Computed values

Crystal & Space group & Case & Functional & Remark & Result & expt. \\
\hline
Ba3N2O12Si6 & P-3, trigonal & -1% uniaxial strain along [1-100] & DFT-r2SCAN & - & lattice parameter a 7.470 angstrom; c lattice constant 6.501 angstrom; mass density 4.202 g/cm³; average nearest-neighbour interatomic distance 1.772 angstrom; shortest Si–X distance (X in the first shell) 1.588 angstrom; longest Si bond length in the first coordination shell 1.732 angstrom & unstrained Ba3N2O12Si6 (P-3): a = 7.522, c = 6.468 Å (X-ray diffraction) \\
strontium cobalt oxide SrCo2O3 & Cmmm, orthorhombic & +0.8% biaxial strain in the (010) plane & DFT-PBE & - & magnetization M 0.57 μB per atom & - \\
ordered Sn1.5Ge0.5SiN4 & Pm, monoclinic & - & SevenNet-0 (machine-learned potential) & - & incompressibility 116 GPa & - \\
2H-SiC & P63mc & started as wurtzite & PET-OMat-S (machine-learned potential) & - & total-energy difference E − E_R3m 4.90 meV per atom & - \\
AgCuAs2Se2 & Pmn21 & on the lattice of AgCuAs2S2 & PBE+D3(BJ) & - & computed band-gap energy 0.00 eV & - \\
ordered Cd2MnSe1.5Te1.5 & Pm, monoclinic & -3.6% biaxial strain in the (001) plane, other dimensions held & DFT-HSE06 & - & computed band-gap energy 1.31 eV & - \\
cobalt iridium silicide Co3Ir2Si10 & C2/m, monoclinic & - & DFT-PBE & - & density of states N(E) averaged over approximately E_F ± 0.4 eV 0.339 states/eV per atom & - \\
NiCu2Zn & P4/mmm & +0.8% uniaxial strain along [110] & DFT (LDA) & - & density of states N(E) averaged over approximately E_F ± 0.2 eV 0.261 states/eV per atom; Fermi-surface average of v_F 6.719 10⁵ m/s; strain energy 0.455 meV per atom; applied uniaxial stress (σ > 0 for tension) 1.641 GPa & - \\
BrGe2N & - & free-standing 2D crystal, on the lattice of Ge2NI & GLLB-SC & - & computed smallest direct gap 2.131 eV & - \\
O8Si3Ti & P3m1, trigonal & - & revTPSS & doubtful: it includes the strain energy of another functional's geometry & ΔH_f -2.82 eV atom⁻¹ & - \\
GeO8Si2W & C2/m, monoclinic & - & DFT-PBEsol & - & ΔH_f -2.17 eV atom⁻¹ & - \\
scandium indium gallium nitride ScInGaN3 & P3m1, trigonal & -1.6% biaxial strain in the (10-10) plane & DFT-PBE & doubtful & electron effective mass 0.18 m_e & - \\